Calculated properties

Compound  Symmetry  System  Theory  Remark  Result  observed
CaRhPtO₆  P312  -  vdW-DF2  -  density of states within about 0.2 eV of the Fermi level 0.459 states/eV per atom; spin polarisation near the Fermi level -73.23 %; largest spin moment on one atom 0.930 μB  -
Li₃SeO₄F  P4̄3m  -  B3PW91  -  theoretical band gap 6.5 eV  -
PtTe2  P-3m1  -  SevenNet-0 (machine-learned potential)  -  lowest optical phonon at the zone centre (negative if imaginary) 75.27 cm⁻¹  -
CoWN₂  P6₃mc  -  MS-PBEl  not the ground state  density of states within about 0.2 eV of the Fermi level 0.260 states/eV per atom; spin polarisation near the Fermi level -30.30 %; largest spin moment on one atom 2.283 μB  -
Ra₂ZnSO₆  Fm3̄m  -  HSE06  -  elastic constant C11 -398.2 GPa; elastic constant C12 394.1 GPa; elastic constant C44 100.6 GPa  -
Ca₂SeH₂  I4/mmm  -  HSE06  -  energy of formation -1.2 eV/atom  -
Zn₂Cd₄SeTe₅  P3m1  (0001) plane strained biaxially by -1.5%  r²SCAN  -  volume 31 Å³/atom  -
rocksalt gallium telluride  -  (001) plane strained biaxially by +2.25%  PET-MAD-S 1.6 (machine-learned potential)  -  volume 26 Å³/atom  unstrained GaTe (C2/m): volume 29.94 Å³/atom (diffraction)
SrCaIr₄Ge₄  Cmmm  -  r²SCAN  -  volume 18 Å³/atom  -
Fe  Fm-3m  -  r²SCAN  doubtful  density of states within about 0.2 eV of the Fermi level 1.595 states/eV per atom; mean Fermi velocity 3.787 10⁵ m/s; shear modulus (Hill average) 185.6 GPa; Young's modulus (Hill average) 465.4 GPa; elastic constant C11 456.5 GPa; elastic constant C12 244.2 GPa  Fe (Im-3m): shear modulus 80.26 GPa (298 K), Young's modulus 211.4 GPa (293 K, soft)
LaYCu₂In₆  Amm2  -  HSE06  -  density of states within about 0.4 eV of the Fermi level 0.232 states/eV per atom; highest zone-centre vibration of the computed cell 228.4 cm⁻¹; energy of mixing from LaCuIn3 and YCuIn3 in the I4mm structure 3.713 meV/atom  -
IrCuAl4  C2/m  -  r2SCAN+SOC  -  volume 14 Å³/atom  -
BaSrZn4O6  C2/m  -  GGA-PBEsol  -  static permittivity 38  -
MgCdHg2S4  Pm  -  SOGGA11  -  mean electron mass 0.20 m_e  -
BeZnGe2As4  I-4  -  PET-OMat-S (machine-learned potential)  -  bulk modulus 63 GPa  -
Ru₂Al₃  I4/mmm  [100]–[001] shear strain: +1.12%  LDA  -  density of states within about 0.2 eV of the Fermi level 0.284 states/eV per atom  -
SnGe₄Si  Imm2  -  MS2  doubtful: it includes the strain energy of another functional's geometry  energy of formation 0.1 eV/atom  -
niobium diselenide  R3̄m  -  rVV10  -  volume 23 Å³/atom  NbSe2 (P-6m2): volume 21.56 Å³/atom (diffraction)
CaZn₃O₄  P4̄3m  -  r2SCANh  -  theoretical band gap 2.8 eV  -
CaPdO₃  P6₃mc  -  SevenNet-0 (machine-learned potential)  -  lowest optical phonon at the zone centre (negative if imaginary) -204.5 cm⁻¹  -
BaBi₂B₂O₇  R32  -  r²SCAN  without LO-TO splitting  top optical phonon 914 cm-1  -
TiZrCu2  P4mm  -  HSE06  -  theoretical band gap 0.0 eV  -
ferroelectric orthorhombic hafnium oxide  -  -  HSE06+BSE  -  binding energy of the lowest direct exciton 0.710 eV; energy of the lowest bright exciton 5.546 eV; refractive index at 589 nm with excitons 2.155  HfO2 (phase not stated): refractive index 1.95 (infrared)
Mg₂Sc₆FeCo₃  I4mm  -  r²SCAN  -  energy of formation -0.2 eV/atom  -
KAuSi₂  P4/mmm  -  GGA-PBEsol  -  volume 41 Å³/atom  -
K₂PtAs₂  Cmcm  -  HSE06  -  theoretical band gap 1.1 eV  -
titanium(III) oxide  Immm  -  GGA-PBEsol  -  theoretical band gap 0.0 eV  Ti2O3 (corundum, R-3c): band gap 0.1 eV (earlier experiment)
Ru₆GeSi₂  P6̄  -  GGA-PBEsol  -  phonon-limited resistivity at 300 K 111 μΩ cm  -
BiSbTe₅  Cm  -2% strain applied along the [010] axis  rVV10  without LO-TO splitting  top optical phonon 161 cm-1  -
HfZrN₂O  I4mm  -  r²SCAN  -  volume 18 Å³/atom  -
ScIrGa₂  Cmcm  at 1.5 GPa  HSE06  -  theoretical band gap 0.0 eV  -
Ba₃BeN₂O  P4/mmm  -  r²SCAN  -  density 5.334 g/cm³; mean distance to the nearest neighbour 2.187 Å; lattice constant a 4.054 Å; lattice constant c 8.809 Å; mean distance from the Ba site to its first shell of neighbours 2.838 Å  -